Computed values

A neutral C monovacancy (next to 2 Hf and 4 Zr) in HfZrC₂ (P4/mmm) (cell size N_atoms = 32) was studied in DFT (PBE), where its average outward relaxation of the first-neighbor shell around the defect equals 0.079 angstrom and its maximum atomic displacement in the host lattice equals 0.091 angstrom.

Within DFT (PBEsol), Rh₃Te₄ (C2/m) is found to have a near-Fermi-level density of states (DOS, window half-width ≈ 0.2 eV) of 0.556 states/eV per atom.

The (111) surface of L12 Pt3Mn (Pm-3m) (4.5 Å film) was studied in RPBE (remark: doubtful: it includes the strain energy of another functional's geometry), where its specific surface energy equals 1.38 J m⁻².

Within PBEsol+D3(BJ), Cd4TeS3 (P-43m) (remark: doubtful: it includes the strain energy of another functional's geometry) is found to have an alloy formation enthalpy from the F4̄3m parent compounds CdS and CdTe of 29.53 meV atom⁻¹.

The (010) surface of SnS (Pnma) (slab thickness = 6.0 Å) was studied in DFT (r2SCAN) (remark: doubtful: it includes the strain energy of another functional's geometry), where its specific surface energy equals 0.43 J m⁻².

Within DFT (PBEsol), Hf₂Ta₃ (C2/m) is found to have a near-Fermi-level density of states (DOS, window half-width ≈ 0.2 eV) of 1.309 states/eV per atom.

Within DFT (PBE), Cl replacing O (site 2 of 2) in CaCo₄O₈ (R3̄m) (1 of 16 replaced) is found to have a unit-cell parameter a of 5.683 angstrom, a c lattice constant of 16.39 angstrom, a mean dopant–neighbour distance over the 3 closest atoms of 2.357 angstrom and a volume change per atom of 1.102 %.

Within PET-MAD-S 1.6+D3(BJ) (machine-learned potential), the (001) surface of rock-salt CaS (Fm3̄m) (slab thickness = 8.5 Å) is found to have a specific surface energy of 0.66 J m⁻².

ZnCdRh₄O₈ (F4̄3m) was studied in DFT (PBEsol), where its optical birefringence (extraordinary minus ordinary) equals 0.000.

A sheet of GeBiSbTe4 (R3m) (2 layers) was studied in rev-vdW-DF2 (remark: doubtful), where its electron affinity (EA) equals 4.35 eV.

Within PBE+D3, MgZn₃O₄ (Amm2) is found to have a calculated band gap Eg of 1.22 eV. Experiment gives MgZn3O4 (alloy, P63mc) a band gap of 3.83 eV (film, optical absorption).

A (112̄0)-cut slab of MgZnO₂ (~8 Å thick ({110} of the parent cubic lattice), outermost Zn replaced by Cu) was studied in DFT (PBEsol), where its magnetic moment per atom equals 0.10 Bohr magnetons per atom.

Within DFT (LDA), the (11-20) surface of Ga2AlAsSb2 (P3m1) (6.4 Å film) is found to have an ionization potential of 5.10 eV.

Within LAK, the neutral Li self-interstitial in alpha-LiSiNO (cell size N_atoms = 32) is found to have a calculated max. energy gap near EF of 5.221 eV and a calculated E_LUMO − E_HOMO of 0.000 eV.

Within DFT (PBEsol), the (11-20) surface of WC-type NbN (P-6m2) (10.3 Å film) is found to have a specific surface energy of 3.21 J m⁻².

Within WC, the (111) surface of L12 PtAu3 (Pm-3m) (4.7 Å film) is found to have a calculated band gap Eg of 0.00 eV.